Calculated properties

Within r2SCAN+rVV10, AlMn2NaTe4 (I-42m) is found to have a highest magnetic moment on any atom of 4.36 μB, a Js of 0.00 T and a ferromagnetic stabilization energy relative to the lowest competing magnetic order of -57.7 meV per magnetic atom.

Li3Cr5MoF18 (P321) was studied in r2SCAN+U, where its highest magnetic moment on any atom equals 3.15 μB, its Js equals 0.56 T and its ferromagnetic stabilization energy relative to the lowest competing magnetic order equals -5.8 meV per magnetic atom.

CoLi2O4Si (Pmn21) was studied in r2SCAN+U, where its highest magnetic moment on any atom equals 2.51 μB, its Js equals 0.00 T and its ferromagnetic stabilization energy relative to the lowest competing magnetic order equals -5 meV per magnetic atom.

Co2CsF7 (P4/mmm) was studied in r2SCAN+U, where its highest magnetic moment on any atom equals 3.08 μB, its Js equals 0.00 T and its ferromagnetic stabilization energy relative to the lowest competing magnetic order equals -171.1 meV per magnetic atom.

Fe3IrTi4 (Im-3m) was studied in r2SCAN meta-GGA, where its highest magnetic moment on any atom equals 1.89 μB, its Js equals 0.17 T and its absolute DOS spin polarization at EF equals 22 %.

In the lab, AsLiMn (P4/nmm) shows an ordered moment of 3.72 μB (for Mn, at 1.6 K, by neutron diffraction, on a powder). Within r2SCAN meta-GGA, AsLiMn (P4222) is found to have a highest magnetic moment on any atom of 4.12 μB, a Js of 0.00 T and a ferromagnetic stabilization energy relative to the lowest competing magnetic order of -356 meV per magnetic atom.

AgCeSi2 (Cmcm) was studied in DFT (PBE), where its highest magnetic moment on any atom equals 0.43 μB, its Js equals 0.07 T, its absolute DOS spin polarization at EF equals 41 % and its ferromagnetic stabilization energy relative to the lowest competing magnetic order equals 0.0 meV per magnetic atom.

Within r2SCAN meta-GGA, C3Ni2Ta4 (P4/mmm) is found to have a highest magnetic moment on any atom of 0.10 μB, a Js of 0.03 T, an absolute DOS spin polarization at EF of 18 % and a ferromagnetic stabilization energy relative to the lowest competing magnetic order of 1 meV per magnetic atom.